SbAs$_7$O$_{12}$ (P1, #1) by PBEsol+D3 (remark: doubtful) => harmonic average of the effective mass of holes over crystal directions 1.967 mₑ
Ti$_4$InN$_2$S (P$\bar{6}$m2, #187), +2.4% biaxial strain in the (11-20) plane, other dimensions held by hybrid DFT (HSE06) (remark: doubtful: the k-mesh, or the interpolation on it, may be too coarse) => average DOS within approximately ±0.2 eV of the Fermi level 0.382 states/eV per atom
Ni$_5$Si (Pmmn, #59), spins alternating (100) planes by MS-PBEl => magnetization M 0.00 μB per atom
Nb$_2$MoReSe$_8$ (P3m1, #156), -2% biaxial strain in the (0001) plane by DFT (r2SCAN) => average DOS within approximately ±0.4 eV of the Fermi level 0.530 states/eV per atom
Ni$_2$CuSn (P4/mmm, #123) by SCAN+rVV10 => average volume per atom 12.7 Å3/atom [experimental value: Ni2CuSn (Fm-3m): volume 13.05 Å³/atom (diffraction)]
germanium diselenide (I$\bar{4}$2d, #122), -1.5% biaxial strain in the (110) plane by MACE-MPA-0 (machine-learned potential) => E$_{strained}$ − E$_{unstrained}$ 1.230 meV/atom, mean in-plane normal stress in the tension-positive convention -0.462 GPa
MoSe3 (Imma) by DFT (r2SCAN) => optical reflectivity at a wavelength of 589 nm 45.11 %, n(589 nm) 2.535, extinction coefficient k at 589 nm 2.445, n(193 nm) 1.645, extinction coefficient k at 193 nm 1.346
La$_{10}$Ag$_8$ZnPt (I4/mmm, #139) by HISS => calculated E$_{gap}$ 0.00 eV